trigonal ordered In0.25Ga0.75Te0.75S0.25 in P3m1 (external pressure of 1 GPa) was studied in HSE06+D3, where its volume equals 28.6 Å3/atom. CaCo2O6 in P-31m was studied in r2SCAN+rVV10, where its net spin moment equals 0.44 Bohr magnetons per atom. Within GGA-PBEsol, rhombohedral Ti2InC in R3m is found to have a volume of 14.7 Å3/atom. RuNiAgAl2 in I4mm (+2.25% biaxial strain in the (001) plane) was studied in optB86b-vdW, where its D(E) averaged from about 0.2 eV below to about 0.2 eV above E_F equals 0.424 states/eV per atom, its total energy per atom referenced to zero strain equals 9.495 meV/atom and its mean in-plane normal stress in the tension-positive convention equals 4.971 GPa. Within HSE, Ba2SrPbSe4 in P2/m is found to have a calculated bandgap of 2.90 eV. monoclinic Sc6As2PSe3 in C2/m (+2.4% uniaxial strain parallel to [100]) was studied in HSE, where its D(E) averaged from about 0.4 eV below to about 0.4 eV above E_F equals 0.326 states/eV per atom, its total energy per atom referenced to zero strain equals 5.198 meV/atom and its uniaxial tensile stress (negative in compression) equals 3.495 GPa. Within mBEEF, orthorhombic CuBaO2 in Cmcm is found to have a net spin moment of 0.25 Bohr magnetons per atom. Within r²SCAN, cubic ZnRuBa2O6 in Fm-3m (+2% [111] uniaxial strain, lateral dimensions fixed) (remark: not the ground state) is found to have a D(E) averaged from about 0.2 eV below to about 0.2 eV above E_F of 0.507 states/eV per atom, a spin polarization near E_F of 100 %, a maximum spin magnetic moment on a single atom of 1.199 μ_B, a total energy per atom referenced to zero strain of 3.959 meV/atom and a uniaxial tensile stress (negative in compression) of 4.715 GPa. orthorhombic PbAlLa2 in Amm2 was studied in r²SCAN (remark: without LO-TO splitting), where its highest phonon wavenumber at q = 0 (without LO–TO splitting) equals 224 cm-1. Within PBEsol+SOC, tetragonal AlFeMn2 in P4/mmm is found to have a net spin moment of 1.35 Bohr magnetons per atom. Within HSE, chalcopyrite GaCuS2 (remark: without LO-TO splitting) is found to have a highest phonon wavenumber at q = 0 (without LO–TO splitting) of 364 cm-1. In experiments on GaCuS2 (I-42d), the highest zone-centre phonon is 372 cm⁻¹ (chalcopyrite, Raman spectroscopy). Within HSE12s, rhombohedral MgCN2 in R-3m (+1% (11-20) biaxial strain, out-of-plane dimension fixed) is found to have a calculated bandgap of 5.15 eV.